Simulation summary

Compound	Symmetry	System	Method	Remark	Result	experimental value
La2AsN	P4/mmm	-	MACE-MPA-0 (machine-learned potential)	-	volume per atom 24.5 Å³ per atom	-
LuNiZnIn	F-43m	(110) surface, 9.1 Å film	DFT (PBE)	doubtful	average DOS within approximately ±0.2 eV of the Fermi level 0.643 states/eV per atom	-
Ga2S2Se	Imm2	(100) face, 7.5 Å thin film	PET-MAD-S 1.6 (machine-learned potential)	-	surface energy σ 0.39 J/m²	-
W2Mo2Te5SSe2	Cm	P-on-Te substitution (site 4 of 5), sublattice concentration 1/10	rVV10	-	substitutional energy 0.13 eV	-
BaAl2B2O7	R32	neutral Ba monovacancy, 48-atom supercell, referenced to the pure elements	vdW-DF-cx	doubtful: it includes the strain energy of another functional's geometry	formation energy 11.30 eV	-
Hf3Se5S	P31m	-	DFT (LDA)	doubtful: the k-points may have missed a band edge, or a crossing of bands	calculated Eg^dir 1.220 eV	-
SnSi2	Imm2	(010) face, 12.4 Å layer with hydrogen surface passivation	WC	-	ionization potential (IP) 4.41 eV	-
SbNiO3	R3	neutral Sb-on-Ni antisite defect (site 1 of 2), simulation box of 40 atoms	DFT (r2SCAN)	-	mean radial displacement of the defect's first coordination shell (positive outward) 0.161 Å; largest displacement of a host atom 0.475 Å	-
Ga3AlAs2Sb2	P3m1	-	SevenNet-0+D3(BJ) (machine-learned potential)	-	incompressibility 55 GPa	-
ScAlO3	R32	In-on-Al substitution, sublattice concentration 1/8	DFT (PBEsol)	-	cell length a 5.101 Å; cell parameter along the c axis 13.69 Å; average distance from the impurity site to the 6 nearest atoms 2.153 Å; volumetric strain based on volume per atom 2.405 %	-
B2 PdCu	Pm-3m	-	DFT (r2SCAN)	-	formation enthalpy -0.13 eV/atom	formation enthalpy -25.3 kJ/mol
KI	Pm-3m	(110) surface, 6.1 Å film	r2SCAN+D4	-	calculated E_gap 3.85 eV	bulk KI (rocksalt, Fm-3m): band gap 6.0 eV
ordered InSe0.5S0.5	-	Te-on-Se substitution in a sheet, sublattice concentration 1/9	DFT (PBE)	doubtful	ionization potential (IP) 5.96 eV	-
LiBi	P4/mmm	-	RPBE	-	average DOS within approximately ±0.4 eV of the Fermi level 0.327 states/eV per atom	-
ordered Zr0.5Ti0.5Si	Pmc2_1	(010) face, 10.4 Å thin film	DFT (PBEsol)	-	average DOS within approximately ±0.2 eV of the Fermi level 0.747 states/eV per atom	-
Cd2SnO4	-	thin (010)-oriented layer, roughly 10 Å in thickness, outermost Cd sites occupied by Mg	DFT (PBEsol)	doubtful	ionization potential (IP) 6.50 eV	-